DFT results

ordered RuGe0.5Si0.5 (space group P2_1, no. 4), +3% axial strain in the [100] direction | DFT (PBEsol) | longest Ge bond length in the first coordination shell: 3.016 Å | mean lateral strain ε_lat: -1.025 %
ordered MoS0.75Te1.25 (space group Cm, no. 8) | r2SCAN+rVV10 (remark: doubtful: the gap is so narrow that the bands may be inverted) | mh* (harmonic average over directions): 1.034 m_0
Zn4Ca7BaS12 (space group Pm, no. 6) | PET-OMat-S (machine-learned potential) | bulk modulus K: 49 GPa
PbSrO3 (space group Pm-3m, no. 221) | SevenNet-0 (machine-learned potential) | polycrystalline shear modulus in the Voigt-Reuss-Hill approximation: 59.24 GPa | Young's modulus E in the Hill approximation: 149.0 GPa | energy relative to the Cmcm phase: 122.5 meV per atom | ν (Hill average): 0.258 | aggregate compressional wave velocity VP: 5.017 km/s | transverse elastic wave velocity in the polycrystal: 2.866 km/s
Zn2MgO3 (space group Cmc2_1, no. 36), -1% axial strain in the [010] direction | rigid-ion Morse (force field) | total energy per atom referenced to zero strain: 0.356 meV per atom | stress along the uniaxial loading direction (positive for tension): -0.954 GPa
LiMgAuSn (space group F-43m), on the lattice of LiMgPdSn | PET-OMat-S (machine-learned potential) | softest optical mode frequency at q = 0 (negative if unstable): 117.8 cm⁻¹
Ge2N2O (space group Cmc21), +2% biaxial strain in the (100) plane | DFT (PBE) | lattice parameter a: 9.349 Å | b-axis length: 5.956 Å | c lattice constant: 5.282 Å | crystal density: 4.274 g/cm3 | mean NN distance: 1.810 Å | minimum first-shell coordination distance d_min of Ge: 1.781 Å [lab value: Ge2N2O (Cmc21): a = 9.312, b = 5.755, c = 5.105 Å (diffraction, on the paper's own axes)]
rock-salt YSb, in the unit cell of YBi | DFT (PBEsol) | ν (Hill average): 0.233 | aggregate compressional wave velocity VP: 4.085 km/s | transverse elastic wave velocity in the polycrystal: 2.411 km/s | θD^el: 255.1 K